Calculated properties

Within r²SCAN, Ta3W (space group Immm) is found to have a net spin moment of 0.00 μ_B/atom.

Na2In2GeSe6 (space group No. 9) was studied in HSE, where its computed minimum vertical gap between the valence and conduction bands equals 2.39 eV. When it is measured, the band gap is 2.47 eV (powder, UV-vis-NIR diffuse reflectance).

Within linear response in r2SCAN, Sc2AsS (space group No. 166) is found to have an electron-phonon coupling parameter λel-ph of 0.32.

Within DD-RSH-CAM, MgAl2SiN4 (space group No. 31) is found to have a computed DD-RSH-CAM direct–fundamental gap difference Eg,dir − Eg of 0.14 eV.